According to a Pourbaix diagram (r2SCAN, with tabulated energies of ions and oxides), Al6Au2Pt [Immm] (pH: 7) has a driving force to decompose in water at pH 7 and 1.23 V of 4.94 eV per atom, a share of its atoms other than O and H that dissolve or leave as gas at pH 7 and 1.23 V of 0.0 % and a volume of the solids with oxygen that it turns into at pH 7 and 1.23 V, over its own of 2.0.